DFT results

orthorhombic MgSc₂SnN₄ (space group Pmm2, No. 25) / r2SCAN0 / volume: 13 Å³ per atom
trigonal Sn₃As₂Se₆ (space group P-31m, No. 162) / PBEsol / volume: 26 Å³ per atom
Cd2LaNi (space group Cmcm), +0.75% uniaxial strain along [010] / PBEsol / volume: 21 Å³ per atom
tetragonal CuAlSiO₄ (space group I-4, No. 82) / SevenNet-0+D3(BJ) (machine-learned potential) / volume: 12 Å³ per atom
MgCd3S2Se2 (space group R3m), +3% biaxial strain in the (0001) plane / r2SCAN / volume: 22 Å³ per atom
CrNi2Al (space group P42/mmc) / r2SCAN / volume: 12 Å³ per atom
SC16 GaAs (space group Pa-3), -1% uniaxial strain along [110] / HISS / volume: 21 Å³ per atom; vs lab value: unstrained GaAs (F-43m): volume 22.59 Å³/atom (diffraction)
tetragonal Ca₂Y₂O₄IBr (space group P4mm, No. 99) / HSE06 / volume: 21 Å³ per atom
Y5HfN6 (space group C2/m), at 15 GPa / PBEsol / volume: 13 Å³ per atom
C9Fe3O9Te2 (space group P-1) / r2SCAN+rVV10 / volume: 16 Å³ per atom; vs lab value: volume 17.23 Å³/atom (diffraction)
hexagonal Nb₄Co₃ (space group P6/mmm, No. 191) / r2SCAN / volume: 14 Å³ per atom
WAu3 (space group Pmmn), +1.5% uniaxial strain along [010] / EAM (force field) / volume: 18 Å³ per atom
monoclinic HfMo₂SnS₈ (space group P2/m, No. 10), P = 4 GPa / rev-vdW-DF2 / volume: 18 Å³ per atom
tetragonal TiCuAl₂ (space group P4/mmm, No. 123) / r2SCAN / volume: 14 Å³ per atom
rhombohedral Mn₅CoNi (space group R3m, No. 160), (0001) in-plane biaxial strain of -1% / r2SCAN / volume: 10 Å³ per atom
NiCo2Ge2 (space group P4/mbm), at 5 GPa / PBEsol / volume: 12 Å³ per atom
monoclinic YSc₄GaN₆ (space group P2/m, No. 10) / PBEsol / volume: 11 Å³ per atom
tetragonal Fe₅BGe₂ (space group I4/mcm, No. 140), (100) in-plane biaxial strain of +2% / PBEsol / volume: 11 Å³ per atom
tetragonal CsKNa₂Mg₄As₄ (space group I4mm, No. 107) / PBEsol / volume: 27 Å³ per atom
tetragonal SnInO₄ (space group I-4m2, No. 119), (110) in-plane biaxial strain of -1.2% / PET-OMat-S (machine-learned potential) / volume: 15 Å³ per atom
triclinic C₆H₁₀Cl₄N₄Pt (space group P-1, No. 2) / r2SCAN+rVV10 / volume: 12 Å³ per atom; vs lab value: volume 12.77 Å³/atom (293 K, diffraction)
monoclinic Fe₂Pt₅Ni₃ (space group C2/m, No. 12) / PBEsol / volume: 13 Å³ per atom
orthorhombic Mn₃Al₃SiGe₂ (space group Fmm2, No. 42) / PBEsol / volume: 12 Å³ per atom
Yb2FeH6 (space group Fm-3m) / PBEsol / volume: 9 Å³ per atom
NaTiSe4 (space group P21/c) / PET-MAD-S 1.6 (machine-learned potential) / volume: 25 Å³ per atom; vs lab value: volume 23.86 Å³/atom (diffraction)
hexagonal ScInS₂ (space group P6₃/mmc, No. 194), (10-10) in-plane biaxial strain of -1% / r2SCAN / volume: 22 Å³ per atom
tetragonal KV₂S₂O (space group P4/mmm, No. 123) / HSE06 / volume: 18 Å³ per atom
rhombohedral MgGeN₂ (space group R-3m, No. 166), -0.5% axial strain in the [1-100] direction / WC / volume: 10 Å³ per atom
Pb2CdSSe2 (space group I4mm), -1.6% biaxial strain in the (001) plane / r2SCAN / volume: 26 Å³ per atom
TaAg3 (space group Fm-3m) / mBEEF / volume: 17 Å³ per atom
tetragonal Zr₄Pd₄Cu₄Ga₂AlIn (space group I-42m, No. 121) / PET-OMAD-S (machine-learned potential) / volume: 16 Å³ per atom
orthorhombic NiPd₃Au₃Al (space group Ama2, No. 40) / PBEsol / volume: 15 Å³ per atom